r2SCAN+D4 predicts that CaCd (space group Pnma) (in the unit cell of CaZn) has a calculated VBM–CBM gap of 0.00 eV.
r2SCAN meta-GGA predicts that HgSc2Zr (space group P4/mmm) (on the lattice of MgSc2Zr) has an average nearest-neighbour interatomic distance of 3.164 angstrom and a mean bond length between the Hg site and its 12 nearest neighbours of 3.180 angstrom.
SCAN predicts that Pt2Ni3IrAl6 (space group Amm2) has a D(E) averaged from about 0.4 eV below to about 0.4 eV above E_F of 0.389 states/eV per atom.
PET-OMat-S (machine-learned potential) gives Sc6TeSSe (space group Cm) a formation energy of -0.97 eV per atom.
PBEsol+D3(BJ) gives CsZnP (space group P-6m2) an electron effective mass m* of 0.34 m0.
SCAN gives VPt4Ge3 (space group I4/mmm) (remark: doubtful) a formation energy of -0.30 eV per atom.
PET-OMat-S (machine-learned potential) predicts that Mg5NbO6 (space group C2/m) (remark: without LO-TO splitting) has a highest optical phonon frequency at Γ of 561 cm-1.
r2SCAN meta-GGA predicts that Sc5HfLi4 (space group P4/mmm) has a D(E) averaged from about 0.2 eV below to about 0.2 eV above E_F of 1.353 states/eV per atom, an arithmetic mean of the Voigt and Reuss shear moduli of 15.47 GPa, a Young's modulus (Voigt–Reuss–Hill average) of 40.82 GPa, an elastic stiffness coefficient c11 of 65.43 GPa, an elastic stiffness coefficient c12 of 30.22 GPa and an elastic stiffness coefficient c13 of 33.41 GPa.
DFT (PBEsol) gives Ca2InSbO6 (space group R3) a calculated VBM–CBM gap of 2.27 eV. In the lab, Ca2InSbO6 (P21/c) shows a band gap of 4.5 eV (powder, diffuse reflectance).
optB88-vdW gives Nb4LiAlC2 (space group P-6m2) (remark: doubtful: it includes the strain energy of another functional's geometry) a formation energy of -0.36 eV per atom.
HSE06 hybrid DFT gives ordered Zn0.2Cd0.8Se0.4Te0.6 (space group Cm) a calculated VBM–CBM gap of 1.23 eV.
DFT-LDA predicts that Ba3GaO (space group Pm-3m) has a D(E) averaged from about 0.2 eV below to about 0.2 eV above E_F of 0.930 states/eV per atom.
DFT (PBEsol) gives CaBAsO5 (space group P3121) (on the lattice of CaBPO5) a calculated VBM–CBM gap of 3.08 eV.
r2SCAN meta-GGA gives Ag5Li3 (space group P4/mmm) (-1% biaxial strain in the (110) plane) a volume of 17.3 Å³/atom.
DFT-LDA gives TiTaFeNi (space group F-43m) a calculated VBM–CBM gap of 0.00 eV.
PET-OMat-S (machine-learned potential) gives Ti3MoSi2 (space group P-3m1) a volume of 14.9 Å³/atom.